r²SCAN predicts that full-Heusler Ni2MnSn has a net magnetic moment of 1.1 μB/atom. As measured, Ni2MnSn (Fm-3m) has a saturation moment per atom of 1.012 μB (saturation magnetisation).